Simulation summary

AM05 predicts that LaAuZnAs2 (space group P3m1, trigonal) has a density of electronic states g(E) within roughly 0.2 eV on either side of the Fermi level of 0.034 states/eV per atom.
HSE06 hybrid DFT gives Tl2CdZnF6 (space group P4/mmm, tetragonal) ((001) biaxial strain, ε = +2.4%) a computed energy gap of 5.0 eV.
PET-OMAD-S (machine-learned potential) predicts that ordered Ta0.5Nb0.5W (space group F-43m, cubic) has a heat of formation of -0.1 eV per atom.
TM gives Mg2SeI2 (space group P-3m1, trigonal) an average electron effective mass of 0.38 m_e.
DFT-LDA predicts that WRu4Al3 (space group I4/mmm, tetragonal) has a density of electronic states g(E) within roughly 0.2 eV on either side of the Fermi level of 0.338 states/eV per atom.
WC gives ZnYGaSn (space group Pmmm, orthorhombic) a density of electronic states g(E) within roughly 0.2 eV on either side of the Fermi level of 0.449 states/eV per atom.
r2SCAN meta-GGA predicts that IGZO (space group R3m, rhombohedral) (+2% [0001] uniaxial strain) (remark: without LO-TO splitting) has a highest optical phonon frequency at Γ of 629 cm⁻¹.
DFT (PBEsol) predicts that B3PAsSb (space group Cm) has a volume per atom of 14 Å³/atom.
When LiZnAs (fluorite, F-43m) at ambient pressure is measured, a = 5.924 Å. When LiZnAs (zincblende, F-43m) at ambient pressure is measured, the density is 4.58 g/cm³. r2SCAN meta-GGA gives half-Heusler lithium zinc arsenide (under 1.5 GPa pressure) an a of 5.859 Å, a volumetric mass density of 4.862 g/cm³, a mean nearest-neighbor separation of 2.537 Å, a shortest Li–neighbor distance in the first coordination shell of 2.537 Å, a longest Li–neighbour distance in the first coordination sphere of 2.537 Å and a relative volume change of -2.344 %.
PET-OMAD-S (machine-learned potential) gives AgGaSeTe (space group I212121, orthorhombic) a volume per atom of 27 Å³/atom.
r2SCAN meta-GGA predicts that Sc5YN6 (space group Pmmm, orthorhombic) has a volumetric mass density of 4.578 g/cm³, a mean nearest-neighbor separation of 2.260 Å, an a of 3.232 Å, a b-axis length of 4.591 Å, a c of 9.721 Å and an avg. NN distance at the Y site (6 neighbors) of 2.344 Å.
PET-MAD-S 1.6 (machine-learned potential) gives TiSi2C3 (space group P63mc, hexagonal) a volume per atom of 11 Å³/atom.
optB88-vdW gives RuCuP (space group F-43m, cubic) a volume per atom of 14 Å³/atom.
HSE12s+SOC predicts that HfTaN (space group Pmn21, orthorhombic) has a volume per atom of 14 Å³/atom.
HSE06 hybrid DFT gives MoRh2 (space group Cmcm, orthorhombic) (remark: without LO-TO splitting) a highest optical phonon frequency at Γ of 246 cm⁻¹.
Experimentally, Mg2GeO4 (Fd-3m) has a volume of 10.01 Å³/atom (diffraction). DFT-LDA gives spinel magnesium orthogermanate a volume per atom of 10 Å³/atom.
r2SCAN meta-GGA gives MgZn2S2Te (space group Imm2, orthorhombic) an orientationally averaged effective hole mass (harmonic average) of 0.593 m_e.
DFT (PBEsol) predicts that BeCdSe2 (space group P-4m2) (remark: doubtful: the cell and its end members may not have kept one structure) has a mixing energy relative to BeSe and CdSe in the F-43m structure of 69.92 meV per atom.
DFT (PBEsol) gives Cu2NiSiO4 (space group P2/m, monoclinic) (-0.8% [001] uniaxial strain) a minimum optical phonon frequency ω_min at the Γ point (imaginary modes negative) of 84.07 cm⁻¹.
HSE06 hybrid DFT predicts that Ca2CuO4 (space group I4/mmm, tetragonal) has an incompressibility of 135 GPa.
MACE-MPA-0 (machine-learned potential) gives TiNb5W2Al4 (space group I4mm, tetragonal) (remark: doubtful: the cells may differ in a second way, such as a distortion that only some of them made, so their differences needn't come from the stated change; without LO-TO splitting) a highest optical phonon frequency at Γ of 307 cm⁻¹.
PET-OMAD-S (machine-learned potential) gives RbNaSc2S4 (space group P-6m2, hexagonal) (remark: without LO-TO splitting) a highest optical phonon frequency at Γ of 369 cm⁻¹.
HISS+SOC gives ordered InTe0.5Se0.5 (space group Cm, monoclinic) (+2% [010] uniaxial strain) a computed energy gap of 1.1 eV.
DFT-LDA gives Ga2BP3 (space group Imm2, orthorhombic) an average electron effective mass of 0.33 m_e.